DFT results

r²SCAN gives a N dopant on an O site (site 1 of 3) in orthorhombic GeTi3O8 in C222 (12.5% N-doped) a net spin moment of the cell of 1 μB and a largest spin moment on one atom of 0.538 μB.
DFT-LDA predicts that the (110) surface plane of tetragonal titanium molybdenum nitride TiMoN in I4_1md (7.4 Å slab) has a work function of 3.8 eV.
GGA-PBEsol predicts that a neutral native P interstitial in orthorhombic Ga2AlNP2 in Imm2 (30-atom supercell) has a largest shift of a host atom of 0.981 Å.
r²SCAN predicts that the (11-20) surface plane of trigonal intermetallic AgCu2 in P-3m1 (4.0 Å slab) has a density of states within about 0.2 eV of the Fermi level of 0.382 states/eV per atom.
PET-OMat-S (machine-learned potential) gives the (110) surface plane of cubic intermetallic CrIrCoPb in F-43m (4.5 Å slab) a surface energy of 0.8 J/m2.
vdW-DF-cx predicts that gamma-nickel has a density of states within about 0.4 eV of the Fermi level of 1.536 states/eV per atom, a spin polarisation near the Fermi level of -64.80 % and a largest spin moment on one atom of 0.628 μB. As measured, Ni (Fm-3m) has an ordered moment of 0.62 μB (for Ni, neutron scattering).
GGA-PBEsol gives the (100) surface plane of rutile hafnium dioxide (7.3 Å slab) an ionization potential of 7.6 eV.
GGA-PBEsol gives orthorhombic intermetallic MnFeCo in Fmm2 (remark: doubtful) a magnetic moment of 1.7 μB/atom.
HSE03 predicts that the (10-10) surface plane of rhombohedral silver lithium chloride AgLiCl2 in R-3m (7.5 Å slab) has a theoretical smallest direct gap of 3.430 eV.
GGA-PBEsol predicts that N substituting for O (2-fold site) in TiO2 in Pnma (6.25% N) has a lattice constant a of 6.035 Å, a lattice constant b of 3.772 Å, a lattice constant c of 8.856 Å, a mean distance from the doped site to its 2 nearest neighbours of 1.880 Å and a change in volume per atom of 1.492 %.
GGA-PBEsol predicts that a F dopant on an O site (next to 2 Mn) in tetragonal barium manganese iron oxide Ba2MnFeO6 in P4/mmm (4.17% F-doped) has a lattice constant a of 3.903 Å, a lattice constant c of 7.791 Å, a mean distance from the doped site to its 2 nearest neighbours of 2.085 Å and a change in volume per atom of 1.077 %.
rev-vdW-DF2 predicts that a freestanding sheet of 1T-hafnium diselenide in P-3m1 (thickness of 3 layers) has an ionization potential of 5.6 eV.